| Formula | Space group | System | Functional | Remark | Calculated energy gap [eV] | observed |
|---|---|---|---|---|---|---|
| BeZnS2 | P-4m2 | -1.5% strain applied along the [001] axis | PBEsol | - | 2.99 | - |
| Ge2TeSe4S2 | C2 | -3% strain applied along the [010] axis | rVV10 | - | 0.00 | - |
| ordered In0.5Al0.5P0.75As0.25 | R3m | +3% (0001) biaxial strain, out-of-plane dimension fixed | PBEsol | - | 0.63 | - |
| ordered Ga0.4Al0.6N | I4/mmm | at 4 GPa | HSE06 | - | 3.51 | Ga0.4Al0.6N (alloy, wurtzite, P63mc): band gap = 4.72 eV (film, 295 K, optical transmission) |
| orthorhombic cesium lead bromide | - | -1.6% strain applied along the [010] axis | HSE06 | - | 3.80 | - |
| ordered Mg0.5Cd0.5S | R3m | biaxially strained by -1.5% in the (0001) plane | HSE06 | - | 2.96 | - |
| Ag2HgO4 | I41/a | - | HSE06 | - | 1.90 | - |
| RhIr7 | Fm-3m | - | HSE06 | - | 0.00 | - |
| β-diniobium nitride | P-31m | - | TM | - | 0.00 | Nb2N (hexagonal, P63/mmc): band gap = 0 eV (a metal, no gap) |
| Ni8Sn | I4/mmm | - | HSE06 | doubtful: it relaxed to a cell whose proportions differ from the given one's by over 8% | 0.00 | - |
| AgAl2O3Br | Cm | on the lattice of AgAl2O3I | HSE12 | - | 2.58 | - |
| LaPtSb | F-43m | on the lattice of LaNiSb | HSE06 | - | 1.10 | - |
| chalcopyrite BeGeN2 | - | - | optPBE-vdW | - | 3.30 | BeGeN2 (Pmc21): band gap = 4.9 eV (powder, diffuse reflectance) |
| SrPb2O2I2 | C2/m | +3% biaxial strain in the (001) plane, other dimensions held | LDA | - | 2.32 | - |
| GaB4As3PSb | P1 | -1.6% strain applied along the [100] axis | HSE06 | - | 1.46 | - |
| YNi2Ge | R-3m | - | TPSS | - | 0.00 | - |
| BeZnPbTe3 | Cc | - | SCAN+rVV10 | - | 1.14 | - |
| Ti4ZnInN2 | P-6m2 | - | LAK | - | 0.00 | - |
| ordered Al0.5Ga0.5N | P3m1 | 3/3 superlattice | HSE06 | - | 3.93 | - |
| CdSb-type zinc monoarsenide | - | -0.8% strain applied along the [010] axis | HSE12s | - | 0.95 | unstrained ZnAs (Pbca): band gap = 0.9 eV (diffuse reflectance) |
| CaNbB4 | P6/mmm | - | HSE06 | - | 0.00 | - |
| IrRh7 | Fm-3m | - | HISS | - | 0.00 | - |
| tantalum pentoxide (Ta2O5) | C2/m | - | HSE06 | doubtful: a label or description may not fit the structure that was computed | 4.71 | Ta2O5 (phase not stated): band gap = 4.1 eV (approximate value) |
| K4PdPtH4 | Cmmm | - | HSE06 | - | 1.57 | - |